DFT results

We ran SCAN+rVV10 on In<sub>2</sub>AlGaB<sub>2</sub>N<sub>6</sub> in P1 and found that its calculated band gap E<sub>g</sub> is 1.88 eV.

When Hf2CAs in P63/mmc is calculated with LDA (VWN), the calculated band gap E<sub>g</sub> is 0.00 eV.

When CuAu-ordered Ga<sub>0.5</sub>Al<sub>0.5</sub>N (at 10 GPa) is calculated with LDA, the calculated band gap E<sub>g</sub> is 3.16 eV.

When bct Si in I4/mmm (-0.75% uniaxial strain along [001]) is calculated with SCAN0, the calculated band gap E<sub>g</sub> is 1.50 eV. When unstrained Si (α) is measured, the band gap is 1.1 eV.

We ran HSE06 on Ba<sub>10</sub>CaLa in I4/mmm (-2% biaxial strain in the (100) plane) and found that its calculated band gap E<sub>g</sub> is 0.00 eV.

When Sc<sub>2</sub>Rh<sub>2</sub>Zn in Immm is calculated with HSE06, the calculated band gap E<sub>g</sub> is 0.00 eV.

When LiScRhP in F-43m is calculated with r2SCAN50, the calculated band gap E<sub>g</sub> is 2.71 eV.

We ran r2SCAN+rVV10+SOC on HfNb<sub>3</sub>P<sub>4</sub> in Pm-3m and found that its calculated band gap E<sub>g</sub> is 0.00 eV.

When Ga<sub>4</sub>Al<sub>4</sub>TeSe<sub>7</sub> in P3m1 is calculated with rVV10, the calculated band gap E<sub>g</sub> is 0.66 eV.

We ran M06-SX on Sr<sub>3</sub>W<sub>2</sub>O<sub>9</sub> in R-3m and found that its calculated band gap E<sub>g</sub> is 4.58 eV.

We ran r2SCAN0 on ordered Hg<sub>0.5</sub>Mg<sub>0.5</sub>Se in Pmc2<sub>1</sub> (+2.4% biaxial strain in the (001) plane) and found that its calculated band gap E<sub>g</sub> is 2.37 eV.

We ran HSE06 on Ti4Cr in I4/m (+1.5% biaxial strain in the (001) plane) and found that its calculated band gap E<sub>g</sub> is 0.00 eV.

When w-BN (+2.25% shear strain between [1-100] and [11-20]) is calculated with WC, the calculated band gap E<sub>g</sub> is 4.94 eV. In the lab, unstrained BN (adamantine) shows a band gap of 6.5 eV (300 K).

We ran DD-RSH-CAM on Cu<sub>2</sub>ZnCl<sub>4</sub> in P-42m (on the lattice of Cu2ZnBr4) and found that its calculated band gap E<sub>g</sub> is 5.47 eV.

We ran HSE06 on post-perovskite MgGeO3 in Cmcm and found that its calculated band gap E<sub>g</sub> is 4.71 eV. When MgGeO3 (Pbca) is measured, the optical gap is 5.68 eV (polycrystal, 295 K, diffuse reflectance).

We ran TASK on AlGaZnO<sub>4</sub> in R3m and found that its calculated band gap E<sub>g</sub> is 3.52 eV.

We ran HSE06 on CsRbHfCl6 in F-43m and found that its calculated band gap E<sub>g</sub> is 5.14 eV.

When Pb<sub>2</sub>GeSiO<sub>8</sub> in C2/m is calculated with HSE06, the calculated band gap E<sub>g</sub> is 1.57 eV.

When Ca<sub>3</sub>MgCu<sub>2</sub> in P4/mmm (+1% biaxial strain in the (100) plane, other dimensions held) is calculated with BEEF-vdW, the calculated band gap E<sub>g</sub> is 0.00 eV.

When ZnAsS<sub>3</sub> in C2/m (+0.5% biaxial strain in the (001) plane) is calculated with HSE06+D3, the calculated band gap E<sub>g</sub> is 2.71 eV.

We ran GW (G₀W₀@r2SCAN) on Ga3Al2BP6 in P3m1 and found that its calculated band gap E<sub>g</sub> is 1.62 eV.

We ran LC-ωPBE on ZnGa<sub>2</sub>O<sub>4</sub> spinel (-1% uniaxial strain along [111]) and found that its calculated band gap E<sub>g</sub> is 9.90 eV.

We ran r2SCAN on SrAlInSnO<sub>6</sub> in R3 (+2% biaxial strain in the (11-20) plane, other dimensions held) and found that its calculated band gap E<sub>g</sub> is 3.31 eV.

When delafossite PdCoO<sub>2</sub> in R-3m (+1.2% shear strain between [11-20] and [0001]) is calculated with HSE06, the calculated band gap E<sub>g</sub> is 0.00 eV. Experimentally, unstrained PdCoO2 (delafossite, R-3m) has a band gap of 0 eV (metallic, no gap).

We ran LDA on In<sub>2</sub>ZnSiN<sub>4</sub> in Pm and found that its calculated band gap E<sub>g</sub> is 0.53 eV.

When Sr<sub>2</sub>Y<sub>2</sub>AgAuSe<sub>2</sub>Te<sub>4</sub> in Amm2 is calculated with r2SCAN, the calculated band gap E<sub>g</sub> is 1.20 eV.

When CaAgGa<sub>3</sub> in I-4m2 is calculated with r2SCAN+SOC, the calculated band gap E<sub>g</sub> is 0.00 eV.

We ran LDA on ZrSSe in P3m1 (at 3 GPa) and found that its calculated band gap E<sub>g</sub> is 0.00 eV. In experiments on ZrSSe (alloy, P-3m1) at ambient pressure, the band gap is 1.32 eV (optical absorption).

When ZrSnO4 in Cmmm is calculated with RS-DDH, the calculated band gap E<sub>g</sub> is 4.28 eV.

When CuBC<sub>4</sub>N<sub>4</sub> in P-43m is calculated with DD-r2SCANH, the calculated band gap E<sub>g</sub> is 6.34 eV.

We ran r2SCAN on Sr<sub>2</sub>PdGe in Amm2 and found that its calculated band gap E<sub>g</sub> is 0.00 eV.

When rock-salt YN in Fm-3m is calculated with M08-HX, the calculated band gap E<sub>g</sub> is 3.39 eV. In experiments on it, the band gap is 1.5 eV.